NiAs-type MgTe (P63/mmc) (+1.5% shear strain between [1-100] and [11-20]) was studied in LDA, where its computed Eg^dir equals 2.024 eV. In experiments on unstrained MgTe (F-43m), the band gap is 3.6 eV.
K2RbScI6 (R3) (on the lattice of K2RbYI6) was studied in r2SCAN0, where its computed Eg^dir equals 4.829 eV.
Within HSE06, Sr2CdO2Br2 (C2/m) is found to have a computed Eg^dir of 4.696 eV and a hole effective mass (harmonic mean over directions) of 1.917 m_0.
Within HSE06, Al1 As2 Ga2 P1 (Cm) is found to have a computed Eg^dir of 2.237 eV.
Within HISS, As3 B1 Ga3 N1 (Pmm2) is found to have a computed Eg^dir of 0.551 eV and a hole effective mass (harmonic mean over directions) of 0.193 m_0.
CdI2-type SiS2 (+1% uniaxial strain along [11-20]) was studied in HSE06+D3(BJ), where its computed Eg^dir equals 2.845 eV.
Within TASK, Y2In2AlN5 (R-3m) (+4.5% shear strain between [0001] and [11-20]) is found to have a computed Eg^dir of 2.588 eV.
Within SCAN0, Mg3CdO4 (Cmmm) is found to have a computed Eg^dir of 5.384 eV.
Ge1 O6 Si1 Sr2 (P2_1) was studied in HSE06, where its computed Eg^dir equals 5.963 eV.
Al2 As3 In2 P1 (P-4m2) was studied in HSE06, where its computed Eg^dir equals 1.734 eV.
Within r2SCAN+D3(BJ), Ge1 Mg1 O3 (P2_1/m) (+3.6% biaxial strain in the (001) plane) is found to have a computed Eg^dir of 3.692 eV. As measured, unstrained Ge1 Mg1 O3 (Pbca) has an optical gap of 5.68 eV (polycrystal, 295 K, diffuse reflectance).
Al2 In2 Sb5 Tl1 (Imm2) (at 1.5 GPa) was studied in r2SCAN0, where its computed Eg^dir equals 1.433 eV.